Calculated properties

1. monoclinic ordered Sn0.5Ge0.5 (#8): DFT-r2SCAN shortest Sn nearest-neighbor distance 2.646 Å
2. cubic Ag (#225), at 4 GPa: TPSS near-Fermi-level density of states (DOS, window half-width ≈ 0.2 eV) 0.259 states/eV per atom, mean Fermi velocity ⟨v_F⟩ 14.34 10⁵ m/s
3. tetragonal ordered CaTi0.5Zr0.5O3 (#123): DFT-PBE bulk modulus K 165 GPa
4. trigonal V4CN3 (#156), at 4.5 GPa: optB88-vdW near-Fermi-level density of states (DOS, window half-width ≈ 0.2 eV) 0.712 states/eV per atom
5. BaFe2TiO6 (R3): PET-OMat-S (machine-learned potential) elastic constant C44 36.74 GPa, ν_H 0.321, longitudinal sound velocity v_l (polycrystalline) 6.301 km s⁻¹, shear sound speed (polycrystalline) 3.238 km s⁻¹, Debye temperature from elastic wave velocities 467.4 K
6. monoclinic V3Nb3CN5 (#8): PET-OMAD-S (machine-learned potential) mean atomic volume 9.5 Å3/atom
7. CaC2-type BaO2: PET-OMat-S (machine-learned potential) mean atomic volume 17.3 Å3/atom; vs lab value: volume = 16.52 Å³/atom (diffraction)
8. tetragonal Sr2ZrVO6 (#123), ε_biax = +4.5% in the (001) plane: DFT-PBEsol net magnetization 0.10 μB/atom
9. orthorhombic TiMo3 (#65): DFT-PBE bulk modulus K 213 GPa
10. orthorhombic FeSe2: PBE+D3(BJ) length of lattice vector a 4.745 Å, unit-cell parameter b 5.718 Å, lattice parameter c 3.559 Å, mass density 7.353 g/cm^3, average nearest-neighbour interatomic distance 2.340 Å, shortest Fe nearest-neighbor distance 2.340 Å; vs lab value: a = 4.8 Å (oP6, on the paper's own axes), density = 7.134 g/cm³ (ferroselite, 298 K, X-ray cell volume)
11. Pb2STe (R-3m): PET-MAD-S 1.6 (machine-learned potential) energy per atom referenced to the P3m1 structure -53.26 meV atom⁻¹
12. Na2PtO2 (Immm), +0.5% uniaxial strain along [001]: DFT-r2SCAN calculated bandgap 1.97 eV
13. rhombohedral Zr4CN3 (#166): DFT-PBE near-Fermi-level density of states (DOS, window half-width ≈ 0.2 eV) 0.297 states/eV per atom
14. Pb2AsTaO6 (Fm-3m): DFT-PBE mass density 9.035 g/cm^3, average nearest-neighbour interatomic distance 2.195 Å, length of lattice vector a 8.259 Å, average As-site bond length (6 nearest neighbors) 2.133 Å
15. orthorhombic ordered Rb0.5Li0.5TaO3 (#25), +2% axial strain in the [100] direction: optB88-vdW (remark: doubtful) directionally averaged hole effective mass (harmonic mean) 1.927 mₑ
16. VS2 (P-3m1): PBE+D3(BJ) near-Fermi-level density of states (DOS, window half-width ≈ 0.2 eV) 0.687 states/eV per atom, mean Fermi velocity ⟨v_F⟩ 3.398 10⁵ m/s, Voigt–Reuss–Hill shear modulus 44.79 GPa, Hill Young's modulus E_H 106.0 GPa, elastic constant C11 195.9 GPa, elastic constant C12 32.22 GPa
17. BiSbI6, atomically thin sheet, uniaxial strain of +2% parallel to the shortest primitive vector: DFT-r2SCAN valence band maximum below the vacuum level 6.58 eV
18. trigonal TaWN2 (#156), ε_biax = -0.8% in the (0001) plane: DFT-PBE length of lattice vector a 3.028 Å, lattice parameter c 12.55 Å, mass density 13.09 g/cm^3, average nearest-neighbour interatomic distance 1.982 Å, shortest bond length from W to its first coordination sphere 1.963 Å, longest W–X distance (X = first-shell neighbor) 2.103 Å
19. NdAlSi (I41md): PET-OMat-S (machine-learned potential) mean atomic volume 21.7 Å3/atom
20. trigonal ordered Sb2P1.5As1.5Al (#156): SevenNet-l3i5 (machine-learned potential) formation enthalpy -0.07 eV per atom
21. tetragonal Pb2BiNbO6 (#123): LAK near-Fermi-level density of states (DOS, window half-width ≈ 0.2 eV) 0.168 states/eV per atom
22. trigonal GaIn2AsSb2 (#156): MACE-MPA-0 (machine-learned potential) (remark: without LO-TO splitting) highest optical phonon frequency at Γ 200 1/cm
23. Cd2SeTe (R3m), -1.5% biaxial strain in the (0001) plane: r²SCAN+D4 strain-induced change in total energy 3.592 meV atom⁻¹, mean in-plane stress σ_∥ (positive = tensile) -1.198 GPa
24. monoclinic PbGe2SiS5 (#8): DFT-PBE calculated minimum direct energy gap 1.168 eV
25. tetragonal ordered Sn0.5Si0.5O2 (#113): DFT (LDA) calculated minimum direct energy gap 1.661 eV
26. YSc2GaN4 (Cm): DFT-PBEsol calculated minimum direct energy gap 1.316 eV
27. orthorhombic AuBiF4 (#65): PBE+D3(BJ) (remark: doubtful) directionally averaged hole effective mass (harmonic mean) 3.097 mₑ
28. α-cristobalite SiO2 (P41212): DFT-PBEsol elastic constant C33 43.80 GPa, elastic constant C44 70.58 GPa; vs lab value: C33 = 42.4 GPa (single crystal, Brillouin scattering), C44 = 67.2 GPa (Brillouin scattering)
29. monoclinic Ga3Nb3N8 (#6): DFT-PBE length of lattice vector a 8.183 Å, unit-cell parameter b 3.347 Å, lattice parameter c 8.242 Å, mass density 4.963 g/cm^3, average nearest-neighbour interatomic distance 1.938 Å, β angle of the conventional unit cell 117.2 degrees
30. rutile VO2 (#136): LAK net magnetization 0.33 μB/atom
31. rhombohedral Bi2Se3, at 1.5 GPa: MACE-MPA-0+D3(BJ) (machine-learned potential) lowest optical-branch frequency at the BZ center (negative for an imaginary mode) 46.80 1/cm
32. α-Zn3P2 (P42/nmc): DFT-r2SCAN formation enthalpy -0.27 eV per atom; vs lab value: formation enthalpy = -38 kcal/mol (298 K)